Simulation summary

When CuIn2 (Amm2) is calculated with PBEsol, the unit-cell edge length a is 4.214 Å, the b-axis length is 3.061 Å, the length of lattice vector c is 19.96 Å, the mass per unit volume is 7.563 g cm⁻³, the average nearest-neighbor distance ⟨dNN⟩ is 2.740 Å and the shortest In–neighbor distance in the first coordination shell is 2.611 Å.

When cubic zirconium dioxide (No. 225) is calculated with PBE (remark: without LO-TO splitting), the maximum zone-center phonon frequency (no LO-TO splitting) is 550 cm⁻¹. In the lab, ZrO2 (monoclinic, P21/c) shows a highest zone-centre phonon of 753 cm⁻¹ (powder, Raman spectroscopy).

When AlCu (No. 187) (-1% uniaxial strain along [1-100]) is calculated with AM05, the theoretical electronic band gap is 0.0 eV. Experimentally, unstrained AlCu (body-centered orthorhombic) has a band gap of 0 eV (metallic, no gap).

When W2RuIrO8 (No. 35) is calculated with PET-OMat-S (machine-learned potential), the incompressibility is 236 GPa.

We ran MACE-MPA-0+D3(BJ) (machine-learned potential) on Y2ScInN4 (P2/m) (remark: without LO-TO splitting) and found that its maximum zone-center phonon frequency (no LO-TO splitting) is 573 cm⁻¹.

We ran AM05 on a sheet of C (+1.6% biaxial strain in its plane) and found that its E_strained − E_unstrained is 16.69 meV atom⁻¹ and its average in-plane stress (tensile positive) is 5.974 N/m.

We ran PBEsol on an atomically thin sheet of tungsten telluride (WTe2) and found that its EA is 2.9 eV.

We ran PBEsol on RbLuPI (R3m) (at 4 GPa) and found that its unit-cell edge length a is 4.051 Å, its length of lattice vector c is 24.06 Å, its mass per unit volume is 6.093 g cm⁻³, its average nearest-neighbor distance ⟨dNN⟩ is 2.886 Å and its P-site bond length averaged over the 3 nearest neighbours is 2.605 Å.

We ran PBEsol on CdSnO3 (C2/m) and found that its formation energy is -1.4 eV/atom.

When BaPbZr2O6 (No. 123) is calculated with PBE0@PBE, the theoretical smallest direct gap is 5.460 eV.

When wurtzite cadmium sulphide is calculated with PBEsol, the mass per unit volume is 4.847 g cm⁻³, the average nearest-neighbor distance ⟨dNN⟩ is 2.522 Å, the unit-cell edge length a is 4.126 Å, the length of lattice vector c is 6.715 Å and the S-site bond length averaged over the 4 nearest neighbours is 2.524 Å. Experiment gives CdS (P63mc) a density of 4.82 g/cm³ (300 K) and a = 4.15 Å (hP4).

We ran PBE on Ge4SSeTe2 (No. 10) and found that its formation energy is -0.1 eV/atom.

We ran PET-OMAD-S (machine-learned potential) on CaF2-type cobalt disilicide (-2.25% biaxial strain in the (111) plane) and found that its volume per atom is 12 Å³ per atom. In the lab, unstrained CoSi2 (Fm-3m) shows a volume of 12.87 Å³/atom (diffraction).

When TiZrO4 (No. 119) (on the lattice of HfZrO4) is calculated with PBE, the minimum optical phonon frequency ω_min at the Γ point (imaginary modes negative) is -279.1 cm⁻¹ and the mean electronic dielectric constant ε∞ is 5.734.

We ran r²SCAN on SiGe (No. 166) and found that its elastic-constant Debye temperature TD is 474.2 K.

We ran LDA (VWN) on Mn5FeGe2 (No. 38) and found that its DOS near EF (about ±0.2 eV) is 1.306 states/eV per atom, its spin polarisation near the Fermi level is 2.09 % and its maximum spin magnetic moment on a single atom is 2.593 Bohr magnetons.

We ran PBE+D3 on Al2PAs (No. 160) (remark: doubtful: it includes the strain energy of another functional's geometry) and found that its formation energy is -0.6 eV/atom.

When Zr2WTiSi4 (Pm) is calculated with LDA, the DOS near EF (about ±0.2 eV) is 0.524 states/eV per atom.

When Sn4SeTe3 (No. 123) is calculated with PBE, the G_VRH is 28.09 GPa, the VRH-averaged elastic modulus E is 69.09 GPa, the stiffness matrix element C11 is 77.92 GPa, the stiffness matrix element C12 is 42.95 GPa, the stiffness matrix element C13 is 5.94 GPa and the stiffness matrix element C33 is 117.9 GPa.

When IrNi3Si4 (No. 6) (-0.75% biaxial strain in the (010) plane) is calculated with r²SCAN, the DOS near EF (about ±0.2 eV) is 0.256 states/eV per atom, the E_strained − E_unstrained is 0.770 meV atom⁻¹ and the average of the two in-plane principal stresses (tension taken as positive) is -1.508 GPa.

When Ta2WCN2 (Pm) is calculated with PBE, the DOS near EF (about ±0.2 eV) is 0.139 states/eV per atom.

We ran PET-MAD-S 1.6 (machine-learned potential) on HgZn2S2Se (No. 44) and found that its G_VRH is 22.81 GPa and its VRH-averaged elastic modulus E is 61.17 GPa.

We ran PBE on FeAs2 (Pnnm) and found that its mass per unit volume is 7.442 g cm⁻³, its average nearest-neighbor distance ⟨dNN⟩ is 2.362 Å, its unit-cell edge length a is 5.309 Å, its b-axis length is 5.992 Å, its length of lattice vector c is 2.886 Å and its Fe-site bond length averaged over the 6 nearest neighbours is 2.376 Å. Experimentally, FeAs2 (Pnnm) has a density of 7.4 g/cm³ (loellingite) and a = 5.268, b = 5.963, c = 2.901 Å (diffraction, on the paper's own axes).

We ran PBE+D3 on copper(II) oxide (CuO) (No. 131) (+2.4% uniaxial strain along [001], other dimensions held) and found that its theoretical electronic band gap is 0.0 eV.